Calculated properties

## Pt3SnS3Se5 (Pm, #6), +2% biaxial strain in the (001) plane, other dimensions held
rev-vdW-DF2 results
calculated electronic band gap: 0.00 eV

## CeBaGe2 (Cmcm, #63)
HSE results
N(E) within ~0.2 eV of E_F: 0.392 states/eV per atom
spin polarization ratio near the Fermi energy: 36.85 %
largest local spin magnetic moment μ_spin: 1.060 μB

## Pb2BaP2O8 (R3m, #160)
HSE results
calculated minimum vertical band gap: 5.132 eV

## carbon dioxide (Pbcn, #60), at 6 GPa
DFT-LDA results
remark: doubtful
orientationally averaged effective hole mass (harmonic average): 2.027 m₀

## A15 tantalum
EAM (force field) results
atomic volume: 18.5 Å^3/atom
experiment: Ta (P-421m): volume = 18.34 Å³/atom (diffraction)

## ZrSi2GeO8 (Cm)
GGA-PBEsol results
ΔE_f: -2.53 eV per atom

## TiSnPb2O6 (P4/mmm, #123)
GW (G0W0 from HSE06) results
calculated electronic band gap: 3.58 eV

## Ba2KO6Cl (R-3m, #166)
r²SCAN results
median optical transition energy: 10.01 eV